Simulation summary

According to GGA-PBEsol, wurtzite InN (space group P63mc) (at 3 GPa) has an elastic constant C44 of 41.43 GPa. When InN (P63mc) is measured, the C44 is 55 GPa (film, grazing-incidence inelastic x-ray scattering).
According to GGA-PBE, ordered SnS₀.₅Se₀.₅ (space group R-3m) (remark: without LO-TO splitting) has a top optical phonon of 175 cm⁻¹.
At the MACE-MPA-0 (machine-learned potential) level, SiGe5N8 (space group R-3m) (+2.25% shear strain between [11-20] and [1-100]) shows an energy relative to the unstrained cell of 2.743 meV/atom and a shear stress of 3.946 GPa.
At the GGA-PBE level, Ni₆AlSn₆ (space group P6/mmm) shows a volume of 16.7 Å³ per atom.
At the PBE0@PBE level, ordered Ge₀.₃Si₀.₇ (space group Cm) (-1% biaxial strain in the (100) plane) shows a calculated band gap of 1.58 eV. Measurements on Ge0.3Si0.7 (alloy, amorphous) find an optical gap of 1.5 eV (film, hydrogenated amorphous alloy).
At the AM05 level, Co₄HfZrSi₄ (space group Cmmm) (-1.5% uniaxial strain along [010]) shows a density of states within about 0.2 eV of the Fermi level of 0.565 states/eV per atom.
According to PBE+D3(BJ), TiSnSe4 (space group P2/m) has a density of states within about 0.2 eV of the Fermi level of 0.295 states/eV per atom.
At the HSE06@PBE level, Ga2Al3Sb5 (space group Cm) (-4.5% biaxial strain in the (001) plane) shows a calculated band gap of 0.91 eV.